Computed values

Within DFT-r2SCAN, LiZrPtIn intermetallic [F-43m, #216] is found to have a cell volume per atom of 17.2 Å³/atom.

Within DFT-r2SCAN, zinc silicofluoride [Fm-3m, #225] is found to have a cell volume per atom of 12.6 Å³/atom.

Within PBEsol+U, Li2ZnSiS2Se2 [C2, #5] is found to have a cell volume per atom of 20.2 Å³/atom.

Pt7Cu intermetallic [Fm-3m, #225] was studied in OFR2, where its cell volume per atom equals 14.7 Å³/atom. As measured, it has a volume of 14.77 Å³/atom (diffraction).

Within r²SCAN+SOC, the lanthanum platinum gallium germanide LaPt2GaGe [I4mm, #107] is found to have a cell volume per atom of 19.6 Å³/atom.

LaAu2Zn3 intermetallic [P6/mmm, #191] was studied in DFT-r2SCAN, where its cell volume per atom equals 19.2 Å³/atom.

Within DFT-PBEsol, CaSc2Au3 intermetallic [P4/mmm, #123] is found to have a cell volume per atom of 20.2 Å³/atom.

Hf3TaO [Pm-3m] was studied in DFT-PBEsol, where its cell volume per atom equals 17.0 Å³/atom.